MACE-MPA-0 (machine-learned potential) gives Sn$_{5}$Te$_{7}$ [P$\bar{3}$m1, #164] (remark: doubtful: it includes the strain energy of another functional's geometry) an E$_{f}$ of -0.25 eV per atom.
HSE06@PBE predicts that TeI [P-1] has a calculated VBM–CBM gap of 1.31 eV. Experiment gives TeI (α, P-1) an optical gap of 1.0 eV (powder, diffuse reflectance).
hybrid DFT (HSE06) gives PbCd3Te4 [R3m] a D$_{calc}$ of 5.745 g/cm3, an average nearest-neighbor distance ⟨d$_{NN}$⟩ of 2.876 Å, a lattice parameter a of 4.663 Å, a c-axis length of 48.59 Å and a mean distance d$_{avg}$ of the 4 nearest atoms from the Cd site of 2.850 Å.
mBEEF predicts that GaZn$_{2}$Y [Cmcm, #63] has a DOS near E$_{F}$ (about ±0.2 eV) of 0.283 states/eV per atom.
DFT-PBEsol predicts that NiSc$_{5}$ [P6$_{3}$/mmc, #194] has a DOS near E$_{F}$ (about ±0.4 eV) of 1.682 states/eV per atom.
DFT (LDA) gives ordered Zr$_{0.5}$Ti$_{0.5}$S$_{0.5}$Se$_{1.5}$ [Pm, #6] (+1% axial strain in the [001] direction) a DOS near E$_{F}$ (about ±0.2 eV) of 0.157 states/eV per atom.
DFT-PBEsol predicts that Sc6CN2 [C2/m] has an E$_{f}$ of -1.11 eV per atom.
hybrid DFT (HSE06) predicts that ordered In$_{0.5}$Al$_{1.5}$NAs [Cmm2, #35] (remark: doubtful: it includes the strain energy of another functional's geometry) has an E$_{f}$ of -0.47 eV per atom.
DFT-PBEsol gives inverse Heusler Fe2CoSi [F-43m] a lattice parameter a of 5.532 Å, a D$_{calc}$ of 7.795 g/cm3, an average nearest-neighbor distance ⟨d$_{NN}$⟩ of 2.396 Å, a shortest Co nearest-neighbour distance of 2.396 Å and a longest Co–X distance (X = first-shell neighbor) of 2.396 Å. Experiment gives it a = 5.64 Å (polycrystal, 295 K, powder X-ray diffraction).
DFT-PBEsol predicts that Sn$_{4}$CSi$_{3}$ [Amm2, #38] has an E$_{f}$ of 0.39 eV per atom.
hybrid DFT (HSE06) gives SrRuFeO6 [P-31c] a calculated VBM–CBM gap of 1.84 eV.
Stillinger-Weber (force field) predicts that Hg$_{3}$Zn$_{4}$Se$_{3}$Te$_{4}$ [R3m, #160] (-2% (0001) biaxial strain) has a V/N of 27.2 Å³ per atom.
DFT (r2SCAN) predicts that A15 V3Ir [Pm-3n] (+1.2% biaxial strain in the (110) plane) has a D$_{calc}$ of 10.46 g/cm3, an average nearest-neighbor distance ⟨d$_{NN}$⟩ of 2.453 Å, a shortest V nearest-neighbour distance of 2.380 Å, a longest V–X distance (X = first-shell neighbor) of 2.953 Å and a relative change in the (110) interplanar spacing of -0.940 %.
DFT (r2SCAN) gives AlRe$_{8}$Ti$_{3}$ [P3m1, #156] (+3% (0001) biaxial strain) a V/N of 16.5 Å³ per atom.
DFT (LDA) gives PtIr$_{7}$ [Fmm2, #42] a DOS near E$_{F}$ (about ±0.2 eV) of 1.271 states/eV per atom.
DFT-PBEsol predicts that ZnW$_{2}$C [R$\bar{3}$m, #166] has a V/N of 12.8 Å³ per atom.
hybrid DFT (HSE06) gives GaPdV [P6$_{3}$/mmc, #194] (remark: not the ground state; doubtful) a calculated VBM–CBM gap of 0.00 eV.
DFT (LDA) gives AlCu$_{4}$La$_{5}$ [P4/mmm, #123] (remark: doubtful: it includes the strain energy of another functional's geometry) an E$_{f}$ of -0.09 eV per atom.
DFT-PBEsol gives ZnBe$_{4}$Se$_{5}$ [I$\bar{4}$m2, #119] a calculated VBM–CBM gap of 2.37 eV.
DFT-PBEsol predicts that W$_{2}$Ca$_{2}$N$_{5}$ [C2/m, #12] has a D$_{calc}$ of 6.629 g/cm3, an average nearest-neighbor distance ⟨d$_{NN}$⟩ of 1.970 Å, a lattice parameter a of 12.33 Å, a b of 3.677 Å, a c-axis length of 5.812 Å and a conventional unit cell angle β of 100.1 degrees.
DFT (r2SCAN) gives CoMn$_{2}$N [P$\bar{6}$m2, #187] (in the unit cell of Mn$_{2}$IrN) a magnetization M of 1.89 Bohr magnetons per atom.
DFT-PBEsol predicts that MoTaN [P4/nmm, #129] (pressurized to 6 GPa) has a calculated VBM–CBM gap of 0.00 eV.
hybrid DFT (HSE06) predicts that Al$_{3}$Zn$_{5}$La$_{2}$ [P$\bar{4}$m2, #115] (remark: doubtful) has a DOS near E$_{F}$ (about ±0.2 eV) of 0.320 states/eV per atom.
rev-vdW-DF2 predicts that ordered TiNBr$_{0.5}$I$_{0.5}$ [Pmm2, #25] (in the unit cell of Hf$_{2}$N$_{2}$BrI) has a Hill-averaged shear modulus G$_{H}$ of 19.23 GPa, a modulus of elasticity (Hill average) of 42.51 GPa and a Voigt-Reuss-Hill Poisson ratio ν$_{VRH}$ of 0.105.